Calculated properties

Crystal & Symmetry & Case & Theory & Remark & Result & experimental value \\
\hline
Sn2ZrTiO6 & I4mm & - & TASK & doubtful & conduction-band effective mass 1.20 m_0 & - \\
zinc-blende ZnTe & - & Zn-site Ru (Ru$_{Zn}$), on 1 of 16 sublattice sites & r²SCAN+rVV10 & doubtful: it includes the strain energy of another functional's geometry & substitution energy 3.00 eV & - \\
cubic Ca$_2$HgSn & Fm-3m & (110) facet, slab thickness = 8.0 Å & DFT-PBEsol & doubtful & E$_{vac}$ − E$_F$ 3.54 eV & - \\
tetragonal NpRu$_2$Si$_2$ & I4/mmm & (100) facet, slab thickness = 8.2 Å & DFT-r2SCAN & - & density of states N(E) averaged over approximately E$_F$ ± 0.2 eV 0.690 states/eV per atom; degree of spin polarisation around E$_F$ 30.16 %; largest atomic spin magnetic moment 3.800 Bohr magnetons & - \\
monoclinic Pb$_4$SnS$_5$ & C2/m & neutral Sn on the Pb site (Sn$_{Pb}$) (site 1 of 2), 30-atom supercell, referenced to the pure elements & DFT-HSE06 & doubtful: it includes the strain energy of another functional's geometry & formation energy E$_f$ 0.51 eV & - \\
trigonal Fe$_2$Co$_5$Ni$_3$ & P3m1 & Co-site Pt (Pt$_{Co}$) (site 5 of 5), doped with 5% platinum & DFT-PBEsol & - & density of states N(E) averaged over approximately E$_F$ ± 0.4 eV 1.355 states/eV per atom; degree of spin polarisation around E$_F$ -33.49 %; total spin moment m$_s$ of the cell 55.45 Bohr magnetons; largest atomic spin magnetic moment 2.271 Bohr magnetons & - \\
monoclinic In$_2$Ga$_3$N$_3$As$_2$ & Cm & (010) facet, slab thickness = 7.2 Å & DFT-HSE06 & doubtful: it includes the strain energy of another functional's geometry & surface energy σ 0.57 J m-2 & - \\
triclinic Co$_3$Rh$_5$Zn$_4$B$_4$ & P1 & - & DFT-HSE06 & - & calculated band gap 0.00 eV & - \\
scheelite-type EuMoO$_4$ & - & (001) facet, slab thickness = 5.8 Å & DFT-r2SCAN & - & magnetization M 1.17 Bohr magnetons per atom & - \\
hexagonal WTe$_2$ & P-6m2 & - & DFT-HSE06 & - & calculated band gap 1.37 eV & WTe2 (1T' monolayer, Pmn21): band gap = 0.06 eV (monolayer, film, ARPES) \\
monoclinic Ge$_5$Si & P2$_1$/m & (010) facet, hydrogen-terminated film, 4.0 Å thick & DFT (LDA) & - & ionization potential (IP) 5.04 eV & - \\
orthorhombic HfO$_2$ & Pbcn & - & DFT-PBEsol & - & ΔE$_f$ -3.53 eV/atom & HfO2 (phase not stated): formation enthalpy = -1140 kJ/mol \\
hexagonal Ti-Pt-Ag-Al compound Ti2PtAgAl2 & No. 187 & - & DFT-PBEsol & - & incompressibility 148 GPa & - \\
monoclinic NbCuTe$_2$ & P2$_1$/m & (010) facet, slab thickness = 5.7 Å & DFT-r2SCAN & - & electron affinity χ 4.31 eV & - \\
tetragonal ZrTi$_3$Au$_4$ & P4mm & Zr-site Nb (Nb$_{Zr}$), on 1 of 4 sublattice sites & DFT-r2SCAN & - & unit-cell edge length a 4.773 Å; cell parameter along the c axis 6.140 Å; mean distance between the dopant and its 14 nearest neighbours 3.018 Å; per-atom volume change ΔV/V$_0$ -0.875 % & - \\
Mn3NiSn8 & P422 & - & DFT-r2SCAN & not the ground state; doubtful: the cell and its end members may not have kept one structure & mixing energy relative to NiSn$_2$ and MnSn$_2$ in the I4/mcm structure 5.879 meV atom⁻¹ & - \\
Cs2NiCl5 & I4mm & (100) surface, 18.0 Å film & r²SCAN+rVV10 & - & magnetization M 0.12 Bohr magnetons per atom & - \\
TiCr2 & Fd-3m & Ag substituting for Ti, 25% Ag & DFT-PBEsol & - & density of states N(E) averaged over approximately E$_F$ ± 0.4 eV 1.040 states/eV per atom & - \\
alpha-Ti & - & - & DFT-r2SCAN & - & density of states N(E) averaged over approximately E$_F$ ± 0.2 eV 0.934 states/eV per atom; avg. Fermi velocity v$_F$ 3.111 10⁵ m/s & - \\
Co2HfSi2 & I4/mmm & Ca substituting for Hf, 1 in 5 & MS-B86bl & - & density of states N(E) averaged over approximately E$_F$ ± 0.4 eV 0.447 states/eV per atom & - \\
orthorhombic Co$_3$Ni$_5$ & Cmmm & - & DFT-r2SCAN & - & density of states N(E) averaged over approximately E$_F$ ± 0.4 eV 0.905 states/eV per atom; degree of spin polarisation around E$_F$ -70.83 %; Voigt–Reuss–Hill shear modulus 76.76 GPa; VRH-averaged elastic modulus E 206.2 GPa; largest atomic spin magnetic moment 2.010 Bohr magnetons; Poisson's ratio (Voigt–Reuss–Hill average) 0.343 & - \\
Pt2SSe3 & - & neutral Se vacancy (site 6 of 6) in a sheet, 36-atom cell & HSEsol & - & calculated largest spacing between adjacent energy levels near the Fermi level 0.990 eV; calculated E$_{LUMO}$ − E$_{HOMO}$ 0.990 eV & - \\
monoclinic BaMgSiS$_4$ & P2$_1$/m & Ba-site Rb (Rb$_{Ba}$), on 1 of 4 sublattice sites & DFT-r2SCAN & - & unit-cell edge length a 6.103 Å; unit-cell parameter b 6.737 Å; cell parameter along the c axis 8.612 Å; mean distance between the dopant and its 13 nearest neighbours 3.608 Å; per-atom volume change ΔV/V$_0$ 2.308 % & - \\
NiCo3Al2 & P4/mmm & - & optB86b-vdW & - & calculated band gap 0.00 eV & - \\
trigonal Li$_2$NbF$_6$ & P-31m & (10-10) facet, slab thickness = 17.1 Å & DFT-PBEsol & - & density of states N(E) averaged over approximately E$_F$ ± 0.2 eV 1.540 states/eV per atom & - \\
monoclinic Ga$_6$Te$_5$Se & Cm & 2D slab, thickness 1 layer & r²SCAN+D4 & doubtful & electron affinity χ 3.48 eV & - \\
Nb$_2$RhS$_6$ & - & neutral S monovacancy (V$_{S}$) (site 1 of 3) in a sheet, 45-atom supercell & mBEEF & - & density of states N(E) averaged over approximately E$_F$ ± 0.4 eV 0.225 states/eV per atom & - \\
tetragonal SrSc$_4$Ni$_5$ & P4/mmm & (110) facet, slab thickness = 6.8 Å & DFT-r2SCAN & - & mean nearest-neighbour distance 2.637 Å; height difference between the highest and lowest nuclei in the film 5.897 Å; shortest interatomic distance 2.461 Å & - \\
monoclinic Ca$_2$Ru$_3$O$_8$ & C2/m & (110) facet, slab thickness = 5.0 Å & DFT-HSE06 & doubtful: it includes the strain energy of another functional's geometry & surface energy σ 0.90 J m-2 & - \\
rhombohedral Hf$_2$ZrCr$_2$N$_5$ & R-3m & neutral N monovacancy (V$_{N}$) (next to 6 Cr), 40-atom supercell & BEEF-vdW & - & density of states N(E) averaged over approximately E$_F$ ± 0.4 eV 0.361 states/eV per atom; degree of spin polarisation around E$_F$ -4.83 %; total spin moment m$_s$ of the cell 17.98 Bohr magnetons; largest atomic spin magnetic moment 2.400 Bohr magnetons & - \\
La2FeGe4 & Amm2 & (110) surface, 7.6 Å film & DFT-PBEsol & doubtful & calculated band gap 0.00 eV & - \\
orthorhombic SrCaInN & Cmcm & - & DFT-PBEsol & - & atomic volume 23.6 Å³ per atom & - \\